{"compound": "Sc4Hf6Co2Ni7", "space_group": "P-1", "method": "r2SCAN", "largest atomic moment [μB]": 1.26, "magnetisation [T]": 0.06, "size of the spin polarisation at Fermi level [%]": 12, "lead of parallel spins over the best other order [meV per magnetic atom]": 11}
{"compound": "BaCu(SeO3)2", "space_group": "C2/c", "method": "r2SCAN", "remark": "the magnetic order is undecided", "net magnetic moment [μB per atom]": 0.00}
{"compound": "CoV2O6", "space_group": "C2/m", "method": "PBE", "largest atomic moment [μB]": 2.34, "magnetisation [T]": 0.29, "lead of parallel spins over the best other order [meV per magnetic atom]": 0.0, "lab value": "ordered moment 4.77 μB (for Co, including a large orbital part, at 4 K, by neutron diffraction, on a powder), saturation moment per atom 0.5 μB (powder, in a saturating field, 2 K, SQUID-VSM)"}
{"compound": "Fe2O(PO4)", "space_group": "C2/c, #15", "system": "transition: Néel", "method": "PBE+U linear response", "Curie-Weiss temperature by linear response [K]": -128, "magnon bandwidth by linear response [meV]": 73, "magnon speed by linear response [km/s]": 15.3}
{"compound": "Ac2ThTe4", "space_group": "I-42d, #122", "method": "HSE06", "theoretical band gap [eV]": 0.00}
{"compound": "KAgReCl6", "space_group": "P42/mmc", "method": "r2SCAN", "formation energy [eV per atom]": -1.14}
{"compound": "RuMo2Se4", "space_group": "P-1, #2", "method": "PBEsol", "formation energy [eV per atom]": -0.60}
{"compound": "lanthanum sulfide iodide (LaSI)", "space_group": "P2_1/c, #14", "method": "HSE06", "theoretical least direct gap [eV]": 3.22}
{"compound": "NaNiPO4·H2O", "space_group": "Pmn21", "method": "r2SCAN+U+rVV10", "volume [Å³ per atom]": 9.7}
{"compound": "Sr3Fe2RuO8", "space_group": "P4/mmm", "method": "r2SCAN", "formation energy [eV per atom]": -2.23}
{"compound": "Fe3VO6", "space_group": "Pna21", "method": "r2SCAN+U", "largest atomic moment [μB]": 3.91, "magnetisation [T]": 0.00, "lead of parallel spins over the best other order [meV per magnetic atom]": -198}
{"compound": "CuCdPS4", "space_group": "P-42c, #112", "method": "r2SCAN", "density [g/cm³]": 3.62, "energy above competing phases [meV/atom]": 14, "cohesive energy [eV/atom]": 3.35}
{"compound": "beta-KBiP2Se6", "method": "PBE", "net magnetic moment [μB per atom]": 0.00}
{"compound": "copper monosulfide (CuS)", "space_group": "P4/nmm, #129", "method": "r2SCAN+rVV10", "net magnetic moment [μB per atom]": 0.00}
{"compound": "Bi2HgF8", "space_group": "R-3m", "method": "r2SCAN", "density [g/cm³]": 8.68, "energy above competing phases [meV/atom]": 34, "cohesive energy [eV/atom]": 3.40}
{"compound": "UZrO4Cl2", "space_group": "Amm2, #38", "method": "r2SCAN+rVV10", "volume [Å³ per atom]": 17.9}